First-principles data

When CsKIn2Pb2 (space group P4mm) (+3.38% shear strain between [100] and [001]) is calculated with DFT-LDA (remark: doubtful), the near-Fermi-level density of states (DOS, window half-width ≈ 0.2 eV) is 0.173 states/eV per atom.

We ran DFT-LDA on KLi2Sb (space group No. 160) and found that its calculated energy band gap is 0.42 eV.

When Na2O6TeTi (space group No. 225) is calculated with GGA-PBEsol, the polycrystalline shear modulus in the Voigt-Reuss-Hill approximation is 109.8 GPa, the polycrystalline Young's modulus (Hill) is 272.1 GPa, the stiffness matrix element C11 is 368.3 GPa, the stiffness matrix element C12 is 75.97 GPa and the stiffness matrix element C44 is 90.61 GPa.

When RhV (space group No. 65) (+1.5% biaxial strain in the (100) plane) is calculated with r²SCAN (remark: without LO-TO splitting), the top zone-centre optical mode is 330 cm^-1.

When Co3Mo4RuW2 (space group No. 38) is calculated with HSE, the magnetic moment is 0.51 μ_B/atom.

When SrBi2O6 (space group P-31m) is calculated with SCAN, the volume is 16.0 Å³ per atom. Measurements on it find a volume of 15.77 Å³/atom (diffraction).

We ran GW (G0W0 from HSE06) on ILaTe (space group No. 129) and found that its calculated direct gap Eg,dir is 1.385 eV.

We ran r²SCAN on AlPt3Zn2 (space group No. 65) and found that its crystal density is 14.40 g/cm^3, its mean nearest-neighbour distance is 2.604 Å, its lattice parameter a is 4.460 Å, its cell length b is 13.51 Å, its cell length c is 2.845 Å and its mean distance between the platinum site and the 8 closest atoms is 2.657 Å.